Simulation summary

| Crystal | Space group | Case | Theory | Remark | Result | measured |
|---|---|---|---|---|---|---|
| Zr2SBr2 | #160 | - | r2SCAN+rVV10 | - | density 5.67 g/cm³; energy above competing phases -11 meV/atom; cohesive energy 5.28 eV/atom; states at Fermi level 0.04 per eV per atom | - |
| ilmenite-type MgIrO3 | - | - | r2SCAN+rVV10 | the magnetic order is undecided | magnetic moment 0.20 μB per atom | - |
| AgPb2BS4 | #38 | - | r2SCAN+rVV10 | - | volume 22.4 Å³ per atom | - |
| GeHF3 | #160 | - | rev-vdW-DF2 | - | computed band gap 6.58 eV | - |
| laffittite (AgHgAsS3) | - | - | r2SCAN+rVV10 | - | formation energy -0.20 eV per atom | - |
| LaNi4Si12 | #204 | spin polarization neglected | r²SCAN | - | computed band gap 0.00 eV | - |
| ScTiFe3Ge | P63mc | - | r²SCAN | - | formation energy -0.37 eV per atom | - |
| β-Zn2V2O7 | #12 | - | r2SCAN+rVV10 | - | volume 11.9 Å³ per atom | volume 12.71 Å³/atom (diffraction) |
| Pb3Al2O5Cl2 | I213 | - | r2SCAN+rVV10 | - | density 6.52 g/cm³; energy above competing phases 86 meV/atom; cohesive energy 4.95 eV/atom | - |
| half-Heusler ZrRhBi | - | - | r2SCAN+D4 | - | formation energy -0.83 eV per atom | - |
| Cr3Si-type Nb3Pt | - | - | r²SCAN | - | shear modulus 88 GPa; Young's modulus 232 GPa | - |
| CsRbO | R-3m | - | vdW-DF3-opt2 | - | exfoliation energy 9.5 meV/Å² | - |
| CsAuSe | #63 | - | r²SCAN | - | density 6.14 g/cm³; energy above competing phases -29 meV/atom; cohesive energy 3.10 eV/atom | - |
| Cs2S | #194 | - | r2SCAN+rVV10 | - | density 4.47 g/cm³; energy above competing phases 34 meV/atom; cohesive energy 2.79 eV/atom | Cs2S (Pnma): density 4.15 g/cm³ (pycnometric), cohesive energy 2.74 eV per atom (heats of formation) |
| CsLi2Au3S3 | #51 | - | r2SCAN+rVV10 | - | formation energy -0.81 eV per atom | - |
| Fe2SeS3 | P21 | - | r2SCAN+rVV10 | - | magnetic moment 0.00 μB per atom | - |